Computed values

When monoclinic Ru₂VO₅ in Pm, #6 is calculated with r2SCAN+U, the magnetic moment is 0.00 μ_B/atom.
We ran DFT (LDA) on NaCr5C9Se8 in C2/m and found that its E_form is -0.27 eV/atom.
We ran HSE06+D3 on RhMo2Te4 in P1 and found that its volume is 23.1 A^3/atom.
We ran r2SCAN+U on hexagonal FeRhO₃ in P6₃/mmc, #194 and found that its magnetization allowing for noncollinear spins is 0.00 T and its stabilisation of the most favourable collinear or non-collinear magnetic structure with respect to FM is 281 meV per magnetic atom.
When triclinic Sr₆(O₂)₇ in P1̄, #2 is calculated with DFT-r2SCAN (remark: the magnetic order is undecided), the magnetic moment is 0.00 μ_B/atom.
When orthorhombic Sr₃ZrO₅ in Immm, #71 is calculated with DFT-r2SCAN, the computed band gap is 3.59 eV.
We ran DFT-r2SCAN on Bi4O7 in Cmcm and found that its computed band gap is 0.89 eV. As measured, Bi4O7 (P-1) has a band gap of 1.89 eV (optical gap quoted from earlier work).
We ran DFT-HSE06 on hexagonal SiP₂O₇ in P6₃/m, #176 and found that its computed direct band gap is 8.19 eV, its ρ is 2.87 g/cm^3 and its energy above the lowest-energy combination of other phases is -35 meV atom⁻¹. Experimentally, SiP2O7 (AIII, monoclinic, P21/c) has a density of 3.046 g/cm³ (single crystal, X-ray density, X-ray diffraction).